DFT results

With r²SCAN, we obtain for LuMo₅ in P4/mmm, tetragonal an elastic tensor component C33 of 282.6 GPa, an elastic tensor component C44 of 78.34 GPa, a Poisson's ratio (Hill) of 0.293, a polycrystalline P-wave velocity of 5.350 km/s, a polycrystalline transverse sound velocity of 2.897 km/s and a Debye temperature ΘD from the average sound velocity of 374.6 K.
With GGA-PBEsol, we obtain for Nb5VCN5 in P3m1 an elastic tensor component C33 of 816.4 GPa, an elastic tensor component C44 of 199.4 GPa, a Poisson's ratio (Hill) of 0.238, a polycrystalline P-wave velocity of 8.709 km/s, a polycrystalline transverse sound velocity of 5.106 km/s and a Debye temperature ΘD from the average sound velocity of 772.2 K.
With GGA-PBEsol, we obtain for ZrIrGe in P-62m an elastic tensor component C33 of 325.0 GPa, an elastic tensor component C44 of 101.4 GPa, a Poisson's ratio (Hill) of 0.292, a polycrystalline P-wave velocity of 5.370 km/s, a polycrystalline transverse sound velocity of 2.910 km/s and a Debye temperature ΘD from the average sound velocity of 380.6 K. In experiments on ZrIrGe (Pnma), the Debye temperature is 374 K (polycrystal, calorimetric, T^3 term of low-temperature specific heat).
Calculations on CaOs₂Al₃ in P4/mmm, tetragonal with HISS yield an elastic tensor component C33 of 140.0 GPa, an elastic tensor component C44 of 90.43 GPa, a Poisson's ratio (Hill) of 0.211, a polycrystalline P-wave velocity of 5.328 km/s, a polycrystalline transverse sound velocity of 3.226 km/s and a Debye temperature ΘD from the average sound velocity of 417.9 K.
With GGA-PBEsol, we obtain for Cu₂PS₄ in I4̄2m, tetragonal an elastic tensor component C33 of 75.40 GPa, an elastic tensor component C44 of 29.46 GPa, a Poisson's ratio (Hill) of 0.343, a polycrystalline P-wave velocity of 4.338 km/s, a polycrystalline transverse sound velocity of 2.119 km/s and a Debye temperature ΘD from the average sound velocity of 267.5 K.
Calculations on LiFeSn₂O₆ in R3, rhombohedral with GGA-PBEsol (remark: not the ground state) yield an elastic tensor component C33 of 206.1 GPa, an elastic tensor component C44 of 48.20 GPa, a maximum local spin moment of 3.883 Bohr magnetons, a Poisson's ratio (Hill) of 0.305, a polycrystalline P-wave velocity of 6.073 km/s and a polycrystalline transverse sound velocity of 3.218 km/s.
Calculations on ScAl₃ in R3̄m, rhombohedral with r²SCAN yield an elastic tensor component C33 of 202.6 GPa, an elastic tensor component C44 of 79.56 GPa, a Poisson's ratio (Hill) of 0.167, a polycrystalline P-wave velocity of 8.135 km/s, a polycrystalline transverse sound velocity of 5.142 km/s and a Debye temperature ΘD from the average sound velocity of 654.5 K. As measured, ScAl3 (Pm-3m) has a Poisson's ratio of 0.201.
Calculations on Mg2B in P-3m1 with GGA-PBEsol yield an elastic tensor component C33 of 101.4 GPa, an elastic tensor component C44 of 22.17 GPa, a Poisson's ratio (Hill) of 0.232, a polycrystalline P-wave velocity of 7.662 km/s, a polycrystalline transverse sound velocity of 4.525 km/s and a Debye temperature ΘD from the average sound velocity of 595.5 K.
Calculations on CsCd₄As₃ in P4/mmm, tetragonal with GGA-PBEsol yield an elastic tensor component C33 of 37.54 GPa, an elastic tensor component C44 of 12.88 GPa, a Poisson's ratio (Hill) of 0.266, a polycrystalline P-wave velocity of 2.904 km/s, a polycrystalline transverse sound velocity of 1.640 km/s and a Debye temperature ΘD from the average sound velocity of 181.3 K.
With GGA-PBEsol, we obtain for Pb3MgS4 in R-3m an elastic tensor component C33 of 99.28 GPa, an elastic tensor component C44 of 46.30 GPa, a Poisson's ratio (Hill) of 0.286, a polycrystalline P-wave velocity of 3.950 km/s, a polycrystalline transverse sound velocity of 2.164 km/s and a Debye temperature ΘD from the average sound velocity of 250.3 K.
With GGA-PBEsol, we obtain for TaZrVN3 in P-6 an elastic tensor component C33 of 606.9 GPa, an elastic tensor component C44 of 139.0 GPa, an unscreened plasma energy averaged over polarisation directions of 3.193 eV, an in-plane Drude plasma frequency of 2.943 eV, a Drude plasma frequency for light polarized along c of 3.642 eV and a (ρλ)_avg over directions of 19.13 10⁻¹⁶ Ω m².
With GGA-PBEsol, we obtain for SrPtAl in P-62m an elastic tensor component C33 of 144.7 GPa, an elastic tensor component C44 of 44.76 GPa, a Poisson's ratio (Hill) of 0.334, a polycrystalline P-wave velocity of 3.842 km/s, a polycrystalline transverse sound velocity of 1.920 km/s and a Debye temperature ΘD from the average sound velocity of 231.8 K.
With GGA-PBEsol, we obtain for LaAgCuAl₃ in P6̄m2, hexagonal an elastic tensor component C33 of 179.3 GPa, an elastic tensor component C44 of 65.20 GPa, an unscreened plasma energy averaged over polarisation directions of 4.342 eV, an in-plane Drude plasma frequency of 4.476 eV, a Drude plasma frequency for light polarized along c of 4.060 eV and a (ρλ)_avg over directions of 17.28 10⁻¹⁶ Ω m².
Calculations on VFe₄AlSn₂ in R3̄m, rhombohedral with GGA-PBEsol yield an elastic tensor component C33 of 335.6 GPa, an elastic tensor component C44 of 101.9 GPa, a Poisson's ratio (Hill) of 0.285, a polycrystalline P-wave velocity of 6.290 km/s, a polycrystalline transverse sound velocity of 3.447 km/s and a Debye temperature ΘD from the average sound velocity of 488.9 K.
With GGA-PBEsol, we obtain for CaNiSi₃ in I4mm, tetragonal an elastic tensor component C33 of 188.0 GPa, an elastic tensor component C44 of 70.31 GPa, an unscreened plasma energy averaged over polarisation directions of 4.867 eV, an in-plane Drude plasma frequency of 5.285 eV, a Drude plasma frequency for light polarized along c of 3.899 eV and a (ρλ)_avg over directions of 15.20 10⁻¹⁶ Ω m².
With HSE06, we obtain for YTi2Ru3 in P4/mmm an elastic tensor component C33 of 357.0 GPa, an elastic tensor component C44 of 73.21 GPa, a Poisson's ratio (Hill) of 0.287, a polycrystalline P-wave velocity of 6.095 km/s, a polycrystalline transverse sound velocity of 3.332 km/s and a Debye temperature ΘD from the average sound velocity of 440.6 K.